First-principles data

HSE06 gives KSnS3 (P-1) (biaxial ε_∥ = -3%, (001) plane) a calculated minimum vertical band gap of 2.656 eV.
HSE06 gives Ba2LaTaO6 (R-3) (+1.6% [1-100] uniaxial strain) (remark: doubtful: the cells may differ in a second way, such as a distortion that only some of them made, so their differences needn't come from the stated change) a calculated minimum vertical band gap of 5.220 eV and a uniaxial tensile stress (negative in compression) of 1.847 GPa.
N12 predicts that Hf2SSeTe2 (Imm2) (remark: doubtful: the gap is so narrow that the bands may be crossed or inverted) has a calculated minimum vertical band gap of 0.193 eV.
DD-r²SCANH+SOC predicts that BiAlF6 (R-3) (P = 4 GPa) has a calculated minimum vertical band gap of 8.438 eV.
rVV10 gives BaBi2O4 (C2/m) a calculated minimum vertical band gap of 2.318 eV.
Experimentally, unstrained GeO2 (rutile, P42/mnm) has a band gap of 4.68 eV (10 K, optical absorption). revM11 predicts that rutile germanium dioxide (+2.4% [110] uniaxial strain) has a calculated minimum vertical band gap of 9.509 eV.
In experiments on Sr3Al2O6 (Pa-3) at ambient pressure, the band gap is 6.3 eV. HSE06 gives Sr3Al2O6 (tristrontium aluminate) (I4/mmm) (P = 6 GPa) a calculated minimum vertical band gap of 3.886 eV.
HSE06 gives SrSO4 (strontium sulfate) (I4_1/amd) (in the CaSO4 lattice) a calculated minimum vertical band gap of 8.591 eV.
When Cd0.5Zn0.5S0.5Se0.5 (wurtzite, P63mc) is measured, the band gap is 2.45 eV (film, 300 K, optical transmission). r2SCAN predicts that CdZnSSe (P3m1) (biaxial ε_∥ = -1.6%, (0001) plane) has a calculated minimum vertical band gap of 1.625 eV.
HISS predicts that NaLi3B2F10 (C2/m) has a calculated minimum vertical band gap of 10.92 eV.
DD-r²SCANH predicts that Cu2GaAlSe4 (I-4) (under +3.6% shear between [110] and [001]) has a calculated minimum vertical band gap of 1.779 eV.
vdW-DF3-opt2 gives CsAgS (P6_3/mmc) a calculated minimum vertical band gap of 0.499 eV.